Computed values

compound  symmetry  case  method  V/N [A^3/atom]  measured
orthorhombic CsAuCaTe2  Cmme  -  r2SCAN  40.3  -
Y2B  R-3m  -  r2SCAN  26.7  -
tetragonal PtPdPb4  P4/mmm  -  HISS  25.2  -
tetragonal La2PtNiB2N2  P-4m2  -  MS0  13.5  -
tetragonal TiSiO4  I-4  -1.5% biaxial strain in the (001) plane  MACE-MPA-0 (machine-learned potential)  18.8  -
hexagonal Al5C3N  P63mc  -1.5% biaxial strain in the (10-10) plane  PET-MAD-S 1.6 (machine-learned potential)  11.1  unstrained Al5C3N (P63mc): volume 11.22 Å³/atom (diffraction)
rhombohedral Sr2AsCl  R-3m  -  HSE12  31.5  -
triclinic ordered PbHf0.5Ti0.5Se3  P-1  -  PET-MAD-S 1.6 (machine-learned potential)  27.5  -
tetragonal Mo4C3  I4/mmm  -  PBEsol  11.1  -
tetragonal Sc3Ru2Ga  P4/mmm  -  optB88-vdW  17.2  -
CaAl2SiSn  P3m1  -  HSE06  23.6  -
tetragonal ordered GaAs0.4Sb0.6  I-4m2  -  PET-OMAD-S (machine-learned potential)  26.1  -